First-principles data

Within SCAN+rVV10, FrLaO2 [P63/mmc] is found to have a calculated band gap of 3.3 eV.
YScInN3 [Imm2] (-0.5% biaxial strain in the (001) plane) was studied in r²SCAN, where its calculated band gap equals 1.6 eV.
Li₃PSSe₃ [Cm] was studied in DD-PBE0, where its calculated band gap equals 3.7 eV.
GaTlF₆ [R3̄] was studied in TPSSh, where its calculated band gap equals 4.2 eV.
AgIn₅Te₈ [P4̄2m] was studied in LDA, where its calculated band gap equals 0.2 eV. When it is measured, the band gap is 1.11 eV (optical).
Rb₆Cl₂IBr₃ [C2] was studied in HSE, where its calculated band gap equals 5.2 eV.
Within LDA, ZnRh₂In [Fm3̄m] (constrained to the FeRh₂In lattice) is found to have a calculated band gap of 0.0 eV.
Within mTASK, ordered Mg₀.₂₅Cd₀.₂₅Zn₀.₅Te [P4̄m2] is found to have a calculated band gap of 2.7 eV.
ordered Ga₀.₄Al₀.₆N [I4/mmm] ([110], [001] shear strain component = +3.6%) was studied in LDA, where its calculated band gap equals 1.7 eV. Experiment gives Ga0.4Al0.6N (alloy, P63mc) a band gap of 5.0 eV (film, 10 K, band-edge photoluminescence peak).
SiSeS [I2₁2₁2₁] was studied in HSE, where its calculated band gap equals 3.6 eV.
Within HSE, ScY2P [R-3m] is found to have a calculated band gap of 0.0 eV.
ZrAlN₂ [I4₁/amd] (constrained to the NbAlN₂ lattice) was studied in HSE, where its calculated band gap equals 0.0 eV.